orthorhombic Cr2MnRuN [No. 38] | r²SCAN | volume 12 Å3/atom
tetragonal YMg2Pt9 [No. 123] | r²SCAN | volume 16 Å3/atom
monoclinic C4H12AlLi [No. 14] | r2SCAN+rVV10 | volume 9 Å3/atom [experiment: volume = 9.75 Å³/atom (100 K, diffraction)]
orthorhombic Pd14PtAl [No. 38] | r²SCAN | volume 15 Å3/atom
BaSr7MnTi7O24 [R3m] | r2SCAN+U | volume 12 Å3/atom
tetragonal MnCu3Au12 [No. 123] | r²SCAN | volume 16 Å3/atom
monoclinic La4SbAsS2 [No. 10] | r2SCAN+rVV10 | volume 29 Å3/atom
tetragonal Zr2PdAl2 [No. 127] | r²SCAN | volume 18 Å3/atom
cubic InTi4S8 [No. 216] | r²SCAN | volume 20 Å3/atom
tetragonal FeCu4Al5 [No. 123] | r²SCAN | volume 13 Å3/atom
SrIrGa [P-6m2] | r²SCAN | volume 24 Å3/atom
monoclinic Na3Sc2SbTe6 [No. 12] | r2SCAN+rVV10 | volume 29 Å3/atom
LiBaP [P-6m2] | r2SCAN+rVV10 | volume 25 Å3/atom
La4YAu5 [P4/mmm] | r²SCAN | volume 26 Å3/atom
triclinic AgTcCl4 [No. 2] | r2SCAN+rVV10 | volume 23 Å3/atom
monoclinic BaTiSiO5 [No. 15] | r²SCAN | volume 13 Å3/atom
tetragonal Li4MgCd3 [No. 115] | r²SCAN | volume 19 Å3/atom
orthorhombic AgScGeS3 [No. 63] | r²SCAN | volume 21 Å3/atom
tetragonal Cs2BaCu2F7 [No. 139] | r²SCAN | volume 17 Å3/atom
sarcopside-type magnesium phosphate | r²SCAN | volume 11 Å3/atom [experiment: volume = 10.99 Å³/atom (diffraction)]
orthorhombic TlCuPdF5 [No. 74] | r²SCAN | volume 15 Å3/atom
monoclinic WNi2Pt6 [No. 12] | r²SCAN | volume 14 Å3/atom
MgHfIn2 [P4/mmm] | r²SCAN | volume 22 Å3/atom
hexagonal Zr6IrSe2 [No. 189] | r²SCAN | volume 20 Å3/atom